Simulation summary

PBE predicts that monoclinic TlAsSe₂ (space group P2₁/c) has a lattice constant a of 6.452 Å, a lattice constant b of 24.850 Å, a lattice constant c of 12.944 Å and a cell angle β of 110.51 degrees. r2SCAN predicts that rutile magnesium fluoride has a volume of 10.9 Å³/atom. Experimentally, it has a volume of 10.73 Å³/atom (diffraction). r2SCANh predicts that monoclinic Rb₂Zn₃(SeO₃)₄ (space group P2₁/c) (r²SCAN-relaxed geometry) has a calculated least direct gap of 5.44 eV. vdW-DF-cx predicts that orthorhombic rhenium(VII) oxide (space group P2₁2₁2₁) has a volume of 14.8 Å³/atom. When it is measured, the volume is 14.38 Å³/atom (diffraction). PBE0 predicts that hexagonal ferric selenite (space group P6₃/m) has a lattice constant a of 8.038 Å and a lattice constant c of 7.369 Å. Measurements on it find a = 7.872, c = 7.326 Å (single crystal, single-crystal X-ray diffraction). MS2 gives TbB4 (space group P4/mbm) a lattice constant a of 7.063 Å and a lattice constant c of 4.009 Å. Experiment gives it a = 7.118, c = 4.029 Å (tetragonal). PBE+D3 gives monoclinic GdCd₄O(BO₃)₃ (space group Cm) a formation energy of -2.04 eV/atom. optB86b-vdW predicts that triclinic copper tungstate has a volume of 11.2 Å³/atom. Experiment gives it a volume of 11.10 Å³/atom (diffraction). PBEsol+U, on the crystal relaxed again in that, with a U of 6.2 eV on Ni and 6.2 eV on W gives monoclinic nickel tungstate (space group P2/c) (remark: the highest of several in any direction) a LO phonon at Γ of 885 cm⁻¹. PBE0 predicts that rock-salt SrO (space group Fm-3m) has an electronic permittivity of 3.35. When SrO (Fm-3m) is measured, the electronic permittivity is 3.3 (square of refractive index). B3LYP gives rhombohedral rubidium metaborate (space group R3̄c) a calculated band gap of 5.74 eV. revPBE gives BiCu3O2(SeO3)2Cl (space group Pmmn) (remark: of the electrons alone, at long wavelengths) a refractive index of 2.48 and a birefringence of 0.632.